Computed values

Formula, Space group, System, lab value, Theory, Calculated band gap [eV]
Ba3Zr2S7, I4/mmm, -1.6% biaxial strain in the (001) plane, "unstrained Ba3Zr2S7 (P42/mnm): band gap 1.28 eV (single crystal, 295 K, photoluminescence peak)", HSEsol, 1.20